DFT results

1. rock-salt sodium bromide: MS2 formation energy -1.67 eV per atom [measured: formation enthalpy -90 kcal/mol, or -1.95 eV/atom (single crystal)]
2. marokite (CaMn<sub>2</sub>O<sub>4</sub>): optB88-vdW formation energy -2.40 eV per atom
3. BiPS4 (Ibca): OFR2 lattice constant a 11.042 Å, lattice constant b 10.621 Å, lattice constant c 19.404 Å [measured: a = 10.601, b = 11.112, c = 19.661 Å (diffraction, on the paper's own axes)]
4. Ag2MoI4O14 (C2/c): r²SCAN formation energy -0.63 eV per atom
5. tetragonal PTO: HSE06+D3 theoretical band gap 2.89 eV
6. EuCd<sub>2</sub>P<sub>2</sub> (P-3m1, No. 164): GGA-PBE spin moment of Eu 6.75 μB
7. chalcopyrite magnesium silicon phosphide (I-42d, No. 122): PBE0 theoretical band gap 2.66 eV [measured: band gap 2.34 eV (chalcopyrite, UV-vis-NIR transmittance)]
8. inverse perovskite lithium barium fluoride: HSEsol theoretical least direct gap 8.68 eV [measured: optical gap 10.08 eV (single crystal, VUV absorption edge)]
9. Ba<sub>3</sub>Gd<sub>2</sub>P<sub>4</sub>S<sub>16</sub> (Pbcn, No. 60), using the r²SCAN-relaxed structure: r²SCANh theoretical band gap 3.36 eV
10. CsCl-type LuIr: GGA-PBEsol net magnetic moment 0.00 μB per atom
11. Pb<sub>4</sub>(BO<sub>3</sub>)<sub>2</sub>(SO<sub>4</sub>) (P2<sub>1</sub>/c, No. 14): HSE06+D3 formation energy -1.71 eV per atom
12. NaInO2 (R-3m): r²SCANh lattice constant a 3.230 Å, lattice constant c 16.269 Å [measured: a = 3.235 Å (rhombohedral delafossite, hexagonal setting)]
13. berthierite (FeSb2S4) (Pnma): PBE+D3 formation energy -0.32 eV per atom [measured: formation enthalpy -256.2 kJ/mol (298.15 K, critical compilation of equilibrium and calorimetric data)]
14. NaCl-type rubidium bromide: revPBE (remark: without LO-TO splitting) highest zone-center phonon frequency 63 cm⁻¹ [measured: RbBr (Fm-3m): highest zone-centre phonon 88 cm⁻¹ (film, far-infrared transmission)]
15. uranium tetraboride (P4/mbm, No. 127): vdW-DF-cx lattice constant a 7.007 Å, lattice constant c 3.934 Å [measured: a = 7.066, c = 3.97 Å (tetragonal, X-ray diffraction)]
16. cesium (Im-3m, No. 229): HSE volume 121.1 Å³ per atom [measured: volume 111.66 Å³/atom (78 K, diffraction)]
17. AlB2-type thorium disilicide: rev-vdW-DF2 lattice constant a 4.126 Å, lattice constant c 4.144 Å [measured: a = 4.136, c = 4.126 Å (AlB2 type, high-temperature phase)]
18. BaMn<sub>2</sub>Sb<sub>2</sub> (I4/mmm, No. 139): r²SCAN+rVV10 lattice constant a 4.396 Å, lattice constant c 14.269 Å [measured: a = 4.397, c = 14.33 Å (tetragonal ThCr2Si2-type, single crystal, 300 K, single-crystal XRD)]
19. fcc Ir (Fm-3m): GGA-PBEsol elastic constant C33 647 GPa, elastic constant C44 284 GPa, elastic constant C66 284 GPa [measured: C44 270 GPa (0 K)]
20. B3KO9Zn4 (#13): r²SCANh formation energy -2.16 eV per atom
21. fcc calcium (Fm-3m, No. 225): vdW-DF2 elastic constant C33 21.8 GPa, elastic constant C44 9.4 GPa, elastic constant C66 9.4 GPa [measured: C44 16 GPa]
22. B1 strontia: HSEsol elastic constant C33 195 GPa, elastic constant C44 57.8 GPa, elastic constant C66 57.8 GPa [measured: C44 59 GPa (rock salt, single crystal)]
23. stibiocolumbite (NbSbO<sub>4</sub>): HSE theoretical least direct gap 3.88 eV [measured: band gap 3.12 eV (powder)]
24. ZrW2O8 (P213): SCAN volume 17.6 Å³ per atom [measured: volume 17.44 Å³/atom (diffraction)]